Calculated properties

## scandium indium nitride Sc$_{2}$In$_{3}$N$_{5}$ (space group #160), (11$\bar{2}$0) surface plane, 5.2 Å thin film
r2SCAN+D3(BJ)-ATM+SOC results
ionisation energy: 4.54 eV

## orthorhombic mercuric oxide
r2SCAN+D3(BJ) results
remark: doubtful
lattice parameter a: 6.640 Å
measured: a = 6.612, b = 5.52, c = 3.521 Å (on the paper's own axes)

## MoVPt2Se8 (space group P2)
rVV10 results
atomic volume: 22.0 Å³/atom

## thortveitite-type scandium pyrogermanate(110) surface, 5.1 Å thin film
PBEsol results
γ$_{surf}$: 0.98 J/m2